With GGA-PBEsol, we obtain for Ca₂Y₂AgAuSe₂Te₄ (Amm2) (remark: doubtful) an εs of 22.3. Calculations on Mg2CdZnTe4 (Pmm2) with GGA-PBEsol yield an εs of 9.7. Calculations on Mg2Cd2ZnSe5 (Imm2) with GGA-PBEsol (remark: doubtful) yield an εs of 9.2. Calculations on Mg2CdO3 (P-3m1) with GGA-PBEsol yield an εs of 14.2. With r2SCAN+D3(BJ)-ATM, we obtain for Li₂HgSiS₃Se (Cm) an εs of 10.4. With GGA-PBEsol, we obtain for In2CS (I-42d) (remark: doubtful) an εs of 14.8. Calculations on NaZn₂GaO₄ (I-42m) with PBEsol+U yield an εs of 7.6. With r2SCAN+D4, we obtain for CuInSiS₄ (I-4) (biaxially strained by +1% in the (001) plane, cell otherwise fixed) an εs of 9.0. Calculations on ordered Mg₀.₅Cd₀.₅Te (Pmc2₁) with LDA+U yield an εs of 9.3. With r²SCAN, we obtain for KNa₂ZnH₅ (Immm) an εs of 13.6. With r²SCAN, we obtain for scheelite-type CaMoO4 (I41/a) (+2% biaxial strain in the (110) plane) an εs of 11.3. Experiment gives unstrained CaMoO4 (scheelite, tetragonal, I41/a) a static permittivity of 10.79 (ceramic, microwave dielectric measurement). With GGA-PBEsol, we obtain for Rb₂SCl₆ (Fm-3m) an εs of 8.4. Calculations on InAl₅N₄As₂ (R3) ((0001) in-plane biaxial strain of +0.8%) with r²SCAN yield an εs of 12.0. With GGA-PBEsol, we obtain for Ag2GaBSe3S (P1) (remark: doubtful) an εs of 11.8. With GGA-PBEsol, we obtain for NaLiLaScTe₄ (P2/m) (remark: doubtful) an εs of 19.7. With GGA-PBEsol, we obtain for CaGeO₃ perovskite (Pnma) ((100) in-plane biaxial strain of -2.25%) an εs of 16.7. In experiments on CaGeO3 (perovskite, Pnma), the static permittivity is 25 (approximate, decompressed high-pressure phase, infrared reflectivity).